Simulation summary

Task: estimate the r²SCAN result for V4CuGaC2 (P-6m2).
Answer: mean atomic volume 11.5 Å^3/atom

Q: What does r²SCAN give for LaYIr2Al (Imm2, no. 44)?
A: The mean atomic volume is 21.3 Å^3/atom.

Q: What does r²SCAN give for Ce3As2N2 (C2/m)?
A: The mean atomic volume is 20.9 Å^3/atom.

Task: estimate the r²SCAN result for LaZnTl (P63/mmc).
Answer: mean atomic volume 26.2 Å^3/atom

Task: estimate the r²SCAN result for VIr2Pd (Ama2).
Answer: mean atomic volume 13.9 Å^3/atom

Task: estimate the r²SCAN result for NiPdCu3 (P-1).
Answer: mean atomic volume 12.0 Å^3/atom

Task: estimate the r²SCAN+U+rVV10 result for Cs2NaNiBr6 (P-3m1, no. 164).
Answer: mean atomic volume 31.4 Å^3/atom

Task: estimate the r²SCAN+U result for Ce2PaO4Se (P4/mmm, no. 123).
Answer: mean atomic volume 17.5 Å^3/atom

Task: estimate the r²SCAN result for LaCuZnGe2 (I-4m2, no. 119).
Answer: mean atomic volume 18.8 Å^3/atom

Q: What does r²SCAN give for SrCa2Mg2In2 (R-3m, no. 166)?
A: The mean atomic volume is 31.3 Å^3/atom.

Task: estimate the r²SCAN result for MnPt3Zn (C2/c, no. 15).
Answer: mean atomic volume 14.7 Å^3/atom

Task: estimate the r²SCAN result for Pt9Al2Sb (P4/mmm).
Answer: mean atomic volume 15.3 Å^3/atom

Q: What does r²SCAN give for Zr12Zn3In (P4/mmm, no. 123)?
A: The mean atomic volume is 20.9 Å^3/atom.

Task: estimate the r²SCAN+rVV10 result for Cs2LaUS4 (P2/m).
Answer: mean atomic volume 31.3 Å^3/atom

Q: What does r²SCAN give for ZnGa2Al9 (P4/mmm, no. 123)?
A: The mean atomic volume is 15.9 Å^3/atom.

Task: estimate the r²SCAN result for FrAlF4·2H2O (C2/c, no. 15).
Answer: mean atomic volume 12.1 Å^3/atom

Q: What does r²SCAN+rVV10 give for Rb2PbPdBr6 (Fm-3m)?
A: The mean atomic volume is 33.5 Å^3/atom.

Task: estimate the r²SCAN+U+rVV10 result for Tl3AgMn2Cl9 (P-3m1).
Answer: mean atomic volume 24.9 Å^3/atom

When BaCu2S2 (Pnma) is measured, the volume is 19.67 Å³/atom (diffraction).
Q: What does r²SCAN give for BaCu2S2 (I41/amd)?
A: The mean atomic volume is 25.0 Å^3/atom.

Task: estimate the r²SCAN result for Ca3PuHf2N6 (C2/m, no. 12).
Answer: mean atomic volume 13.7 Å^3/atom

Q: What does r²SCAN give for K2Sr3Si3O10 (C2/c, no. 15)?
A: The mean atomic volume is 14.5 Å^3/atom.

Q: What does r²SCAN give for Na2PdS8O26 (P21/c, no. 14)?
A: The mean atomic volume is 14.1 Å^3/atom.

Q: What does r²SCAN give for Sc2ZrCo2 (C2/c, no. 15)?
A: The mean atomic volume is 17.8 Å^3/atom.

Q: What does r²SCAN give for La5Sn3C (P63/mcm)?
A: The mean atomic volume is 30.6 Å^3/atom.

Experimentally, K4P2O6·4H2O (Cc) has a volume of 12.09 Å³/atom (100 K, diffraction).
Q: What does r²SCAN give for K4P2O6·4H2O (Cc)?
A: The mean atomic volume is 12.1 Å^3/atom.

Task: estimate the r²SCAN result for Li2US4 (Imma, no. 74).
Answer: mean atomic volume 21.6 Å^3/atom

Q: What does r²SCAN+rVV10 give for Cs2IrBr6 (Fm-3m, no. 225)?
A: The mean atomic volume is 32.6 Å^3/atom.

Task: estimate the r²SCAN result for CaFePN (P4/nmm, no. 129).
Answer: mean atomic volume 13.4 Å^3/atom

Task: estimate the r²SCAN+rVV10 result for Li2MgZrTe4 (P2/m).
Answer: mean atomic volume 25.8 Å^3/atom

Task: estimate the r²SCAN result for HfVGaN (P-3m1, no. 164).
Answer: mean atomic volume 13.8 Å^3/atom

Task: estimate the r²SCAN+rVV10 result for Pb3SbCl3 (P21/m, no. 11).
Answer: mean atomic volume 32.3 Å^3/atom

Task: estimate the r²SCAN result for Y3Ni4Ga4 (Immm).
Answer: mean atomic volume 17.5 Å^3/atom